Computed values

Calculations on OScTi2 (P4/nmm) with r2SCAN yield an average volume per atom of 14.4 Å³/atom.

Calculations on BaGe6 (R-3m) with r²SCAN+rVV10 yield an average volume per atom of 24.8 Å³/atom. In the lab, BaGe6 (Cmcm) shows a volume of 22.73 Å³/atom (293 K, diffraction).

Calculations on CaMnO2 (R-3m) with r2SCAN yield an average volume per atom of 12.2 Å³/atom.

With HSE06, we obtain for Cu2N2Se2ThU (Pmma) an average volume per atom of 17.7 Å³/atom.

Calculations on CuTe4Tl2V (Fddd) with r²SCAN+rVV10 yield an average volume per atom of 31.6 Å³/atom.

With r2SCAN, we obtain for NaPSr (F-43m) an average volume per atom of 29.1 Å³/atom.

Calculations on InNaNb8 (P4/nmm) with r²SCAN+rVV10 yield an average volume per atom of 19.6 Å³/atom.

Calculations on O3TiZr2 (P-62m) with r2SCAN yield an average volume per atom of 12.2 Å³/atom.

Calculations on KPdSn3 (I4mm) with r2SCAN yield an average volume per atom of 26.9 Å³/atom.

Calculations on AuBSe2 (I-42d) with HSE06+D3 yield an average volume per atom of 18.1 Å³/atom.

Calculations on Ba2NiO6Pt (Pmn2_1) with r²SCAN+U yield an average volume per atom of 14.4 Å³/atom.

Calculations on Zr4Tl2AlN2 (R3m) with r2SCAN yield an average volume per atom of 18.1 Å³/atom.